DFT results

With BEEF-vdW, we obtain for In1 Zr2 [P6$_{3}$/mmc] a V/N of 23 A^3/atom. With SevenNet-l3i5 (machine-learned potential), we obtain for F6 K1 Rh1 Sr1 [P312] a V/N of 17 A^3/atom. With DFT (PBEsol), we obtain for SnGe5 [P3m1] a V/N of 25 A^3/atom. With CHGNet 0.3.0+D3(BJ) (machine-learned potential), we obtain for Br4 O4 Sc3 V1 [Fmm2] (at 3 gigapascals) a V/N of 18 A^3/atom. Calculations on Ag1 N1 Ni3 [Pm-3m] with DFT (PBEsol) yield a V/N of 11 A^3/atom. With EAM (force field), we obtain for PtPdCo3Ni [R3m] a V/N of 12 A^3/atom. With PET-OMat-S (machine-learned potential), we obtain for Mn5 Os1 V4 [Cmmm] a V/N of 12 A^3/atom. Calculations on Mg3 Se4 Zn1 [R-3m] with BLYP yield a V/N of 21 A^3/atom. Calculations on Pt3 Ti1 [I4/mmm] with HSE06 hybrid DFT yield a V/N of 15 A^3/atom. When Pt3 Ti1 (P-3m1) is measured, the volume is 14.61 Å³/atom (diffraction). With PET-MAD-S 1.6 (machine-learned potential), we obtain for HfTa2W3C6 [P4mm] a V/N of 11 A^3/atom. With HSE06 hybrid DFT, we obtain for C3 Nb1 Ta4 Ti1 [P3m1] a V/N of 14 A^3/atom. Calculations on B2 Co3 Y1 [P6/mmm] with HSE06 hybrid DFT yield a V/N of 11 A^3/atom. In experiments on it, the volume is 11.18 Å³/atom (diffraction). With SG4, we obtain for As1 Ge3 P3 Sb2 Zn3 [Cm] a V/N of 23 A^3/atom. With PET-MAD-S 1.6 (machine-learned potential), we obtain for Ag3 Pt1 [I4/mmm] a V/N of 17 A^3/atom. Calculations on rock salt TiC [Fm-3m] (+0.75% uniaxial deformation along [001]) with HSE03 yield a V/N of 10 A^3/atom. As measured, unstrained TiC (Fm-3m) has a volume of 10.13 Å³/atom (diffraction). Calculations on Se2 Ti1 [Pbcn] ((001) in-plane biaxial strain of -2.4%) with DFT (PBEsol) yield a V/N of 20 A^3/atom. Measurements on unstrained Se2 Ti1 (P-3m1) find a volume of 21.60 Å³/atom (diffraction).